Simulation summary

With HSE, we obtain for HgTi₂N₂Cl₄ in C2/c a calculated band-gap energy of 1.6 eV.

Calculations on SrNi₂O₄Br in P2₁/m with r²SCAN+rVV10 yield a calculated band-gap energy of 0.4 eV.

Calculations on sodium tetrafluoroaurate in I4/mcm with HSE yield a calculated band-gap energy of 4.5 eV.

Experiment gives Tl2Hg3S4 (C2/c) an optical gap of 2.05 eV (at an unstated temperature). With DD-r²SCANH with spin-orbit coupling, we obtain for Tl₂Hg₃S₄ in C2/c a calculated band-gap energy of 2.4 eV.

Calculations on LiZrAsS in R3m with HSE yield a calculated band-gap energy of 0.5 eV.

With DD-r²SCANH with spin-orbit coupling, we obtain for KBiP₂O₇ in P1 a calculated band-gap energy of 6.8 eV.

With r²SCAN0, we obtain for YAlF₆ in Fm3̄m a calculated band-gap energy of 10.8 eV.

Calculations on Cs₂CuInCl₆ in Cmcm with HSE yield a calculated band-gap energy of 0.5 eV.

Calculations on lithium iron silicate in P4̄2c with r²SCAN+U yield a calculated band-gap energy of 3.0 eV.

With r²SCAN+rVV10, we obtain for Mn₄OSe₃ in P4̄m2 a calculated band-gap energy of 1.7 eV.

With HSE, we obtain for Tm₃AlS₆ in R3̄ (remark: 4f levels left out) a calculated band-gap energy of 3.1 eV.

Calculations on NaLi₂Sb in Fm3̄m with r²SCAN+rVV10 yield a calculated band-gap energy of 1.2 eV.

With r²SCAN+rVV10, we obtain for Si₄B₂₈O₂₉S₁₄ in P1 a calculated band-gap energy of 3.5 eV.

With HSE, we obtain for iron(III) fluoride in P6₃22 a calculated band-gap energy of 5.3 eV.

Measurements on YTaO4 (P2/c) find an optical gap of 5.1 eV (at an unstated temperature, from absorption and luminescence, on a powder). With DD-RSH-CAM with spin-orbit coupling, we obtain for M'-YTaO4 in P2/c a calculated band-gap energy of 7.0 eV.

With r²SCAN+rVV10, we obtain for FeCl₂F in Immm a calculated band-gap energy of 0.9 eV.

With HSE, we obtain for K2SiTe3 in C2/m a calculated band-gap energy of 1.5 eV.

With HSE, we obtain for Rb₂PdH₄ in P4₂/mnm a calculated band-gap energy of 4.3 eV.

With r²SCAN, we obtain for LaGdAu₂Ge₂ in P3m1 a calculated band-gap energy of 0.0 eV.

Calculations on Hg₂TiI₆ in P1̄ with HSE yield a calculated band-gap energy of 1.4 eV.

Calculations on UNi4B2 in P42/mnm with r²SCAN yield a calculated band-gap energy of 0.0 eV.

Calculations on CuVO₃ in Cmcm with HSE yield a calculated band-gap energy of 1.0 eV.

Calculations on CaMgS₂ in P2/m with r²SCANh yield a calculated band-gap energy of 3.9 eV.

Calculations on CaBeO2 in P3121 with r²SCAN yield a calculated band-gap energy of 5.9 eV.

With r²SCAN, we obtain for YMgIr₄B₄ in F222 (NSP calculation) a calculated band-gap energy of 0.0 eV.

Calculations on TlMnO(OH)₃ in C2 with r²SCAN+U+rVV10 yield a calculated band-gap energy of 1.1 eV.

With r²SCAN+rVV10, we obtain for BaPd₃Zn₅ in Cmcm a calculated band-gap energy of 0.0 eV.

Calculations on Na₂Fe₂MoO₅ in C2 with r²SCAN+U yield a calculated band-gap energy of 1.4 eV.

Calculations on beryllium carbonate in P3₁21 (start: r²SCAN) with GW (G0W0 from r²SCAN) yield a calculated band-gap energy of 10.0 eV.

With r²SCAN, we obtain for Be₂SiON₂ in I4̄m2 a calculated band-gap energy of 4.7 eV.

With HSE06+D3, we obtain for SrMg2Br6 in P-31m a calculated band-gap energy of 5.4 eV.

Calculations on rock-salt LaP in Fm-3m with HSEsol yield a calculated band-gap energy of 0.0 eV.